DFT results

trigonal In3AsSb2 in P-3m1, P3m1 order with 33% unlike pairs by r2SCAN (remark: doubtful: a label or description may not fit the structure that was computed) → mean atomic volume 26.5 A^3/atom
tetragonal GaAgTe2 in I-42d, at 0.5 GPa by MS0 → mean atomic volume 29.7 A^3/atom; vs experiment: GaAgTe2 (I-42d) at ambient pressure: volume = 29.51 Å³/atom (diffraction)
HfZnBi in I4/mmm by PBEsol → mean atomic volume 21.7 A^3/atom
tetragonal InCs2Cl5 in P4/mmm, +1% uniaxial strain along [100] by PET-OMat-S (machine-learned potential) → mean atomic volume 38.5 A^3/atom
tetragonal Rh2TaMg in P4/mmm by SevenNet-0 (machine-learned potential) (remark: doubtful: it relaxed to a cell whose proportions differ from the given one's by over 8%) → mean atomic volume 16.2 A^3/atom
Sc2Ag2Cu2CdIn in P-4m2 by r²SCAN+SOC → mean atomic volume 17.6 A^3/atom
rhombohedral CuBaGe2 in R-3m by PBEsol → mean atomic volume 22.2 A^3/atom
monoclinic Bi2MgO4 in C2/m, at 3 GPa by PBEsol → mean atomic volume 13.5 A^3/atom
cubic CuAuSb in F-43m by LDA → mean atomic volume 19.5 A^3/atom
tetragonal Sc2Sr2O5 in P4/mmm, -1% uniaxial strain along [100] by SCAN+rVV10 → mean atomic volume 14.4 A^3/atom
RaCrS2 in P4/nmm by PBEsol → mean atomic volume 24.0 A^3/atom
FePtCu2 in I-4m2 by EAM (force field) → mean atomic volume 11.9 A^3/atom
monoclinic CrCu2Cs2Te4 in C2/m by PET-OMat-S (machine-learned potential) → mean atomic volume 30.8 A^3/atom
NaYIn2I6 in R3 by SevenNet-l3i5 (machine-learned potential) → mean atomic volume 45.6 A^3/atom
tetragonal Ga2Hg2Sr in P4/nmm, -1% biaxial strain in the (110) plane by r2SCAN → mean atomic volume 23.5 A^3/atom
monoclinic PtSnSe4 in C2/m by rev-vdW-DF2 → mean atomic volume 23.8 A^3/atom
Hf5RhRu4 in P4/mmm, -1% biaxial strain in the (001) plane by r2SCAN → mean atomic volume 16.6 A^3/atom
rhombohedral B2AsN in R3m by HSE06 → mean atomic volume 9.6 A^3/atom
tetragonal Pb2HFBr2 in P-4m2 by HSE06 → mean atomic volume 23.0 A^3/atom
orthorhombic Cu5Ag2Ni in Pmmm by r2SCAN → mean atomic volume 12.9 A^3/atom
tetragonal C5H12O4 in I-4, at 2 GPa by SevenNet-l3i5+D3(BJ) (machine-learned potential) → mean atomic volume 6.7 A^3/atom; vs experiment: C5H12O4 (I-4) at ambient pressure: volume = 7.49 Å³/atom (15 K, diffraction)
tetragonal SnGa3Ag2Sc6 in I4mm by MACE-MPA-0 (machine-learned potential) → mean atomic volume 20.0 A^3/atom
CuH in P63mc by LDA → mean atomic volume 7.5 A^3/atom; vs experiment: volume = 8.36 Å³/atom (diffraction)
ScTiNb2Si2 in Ima2 by HSE06 → mean atomic volume 17.2 A^3/atom
tetragonal Al3FeRu4 in P4/mmm by r2SCAN → mean atomic volume 13.1 A^3/atom
tetragonal Sr4Sb2Se in I4/mmm by SevenNet-l3i5 (machine-learned potential) → mean atomic volume 38.8 A^3/atom
monoclinic BiCoHf3 in P21/m by r2SCAN → mean atomic volume 20.8 A^3/atom
tetragonal MgPb4Se2Te3 in I4mm by GFN1-xTB (tight binding) → mean atomic volume 27.1 A^3/atom
tetragonal AlGaAgNaO4 in I-4, I-4 order with 33% unlike pairs by PBEsol → mean atomic volume 12.8 A^3/atom
D03-ordered AlFe3, -2% biaxial strain in the (111) plane by PBEsol → mean atomic volume 11.0 A^3/atom
tetragonal Al8Ga4PtPdLa2 in I4/mmm by r2SCAN → mean atomic volume 18.9 A^3/atom
rhombohedral RhV3Hf2 in R-3m, -0.5% biaxial strain in the (0001) plane by PBEsol → mean atomic volume 15.7 A^3/atom